DFT results

Calculations on Sb2OS2 (antimony oxysulfide) in No. 12 with HSE06+D3 yield a volume of 22 Å³/atom. Measurements on Sb2OS2 (P-1) find a volume of 22.01 Å³/atom (diffraction).